CaAl2Si2-type As2BaCd2 by DFT (PBE) → V/N 28.2 Å³/atom
Cu4Al3 (space group C2/m), -2% biaxial strain in the (001) plane by DFT-LDA → density of states within about 0.2 eV of the Fermi energy 0.251 states/eV per atom
cubic ordered Zr0.5Ti0.5Ir2 (space group F-43m), under an applied pressure of 15 GPa by DFT (PBEsol) → lattice constant a 7.161 Å, mass per unit volume 16.43 g/cm³, nearest-neighbor distance averaged over all atoms 2.674 Å, min. Ir–1NN distance 2.527 Å, maximum distance from Ir to its first-shell neighbors 2.537 Å, volumetric change -4.782 %
O5S3W4, 2D sheet by PBE0@PBE (remark: doubtful) → EA 3.12 eV
NaCl-type CdTe, under biaxial strain of -3% in the (001) plane by r2SCAN meta-GGA → V/N 27.2 Å³/atom; vs measured: unstrained CdTe (F-43m): volume = 34.01 Å³/atom (diffraction)
monoclinic ordered Sc0.625Al0.375N (space group Pm) by TPSS → hole effective mass (harmonic mean over directions) 0.436 m0
trigonal ordered Cd0.5Zn0.5Te (space group P3m1) by bond-order (force field) (remark: without LO-TO splitting) → top zone-centre optical mode 225 cm^-1
orthorhombic Ge4Mo3Si4V (space group Imm2), under biaxial strain of -1.2% in the (001) plane by DFT (PBE) → lattice constant a 4.556 Å, length of lattice vector b 9.113 Å, c-axis lattice parameter 8.133 Å, mass per unit volume 7.295 g/cm³, nearest-neighbor distance averaged over all atoms 2.611 Å, min. Si–1NN distance 2.587 Å
tetragonal Mn2OSe (space group P-4m2), under biaxial strain of +2% in the (001) plane by mBJ → maximum local spin moment 4.135 Bohr magnetons
tetragonal ordered Ba0.5Sr0.5TiO3 (space group P4/mmm), +0.5% axial strain in the [001] direction by r2SCAN+D3(BJ) → average electron effective mass 0.62 m0
TaVCSi (space group R3m) by DFT (PBE) → V/N 13.0 Å³/atom
tetragonal ordered Sr0.5Ca0.5CuO2 (space group I4/mmm), under biaxial strain of +1% in the (001) plane by PW91 → V/N 13.1 Å³/atom